Computed values

| Compound | Space group | Case | experiment | Method | Remark | Result |
|---|---|---|---|---|---|---|
| Cl4K2O2Os | I4/mmm, #139 | (101) facet, 21.7 Å thin film | - | HSE06 | - | ionization energy 7.16 eV |
| WNi4 | C2/m | - | WNi4 (alloy, Fm-3m): Young's modulus 253 GPa (film, nanoindentation) | PET-OMat-S (machine-learned potential) | doubtful | modulus of rigidity (Hill average) 57.35 GPa; Young's modulus E in the Hill approximation 157.4 GPa; Poisson's ratio from the Hill-averaged bulk and shear moduli 0.373; polycrystalline longitudinal elastic wave velocity v_l 4.969 km s⁻¹; transverse sound velocity v_t of the polycrystalline aggregate 2.239 km s⁻¹; elastic-constant Debye temperature T_D 327.0 K |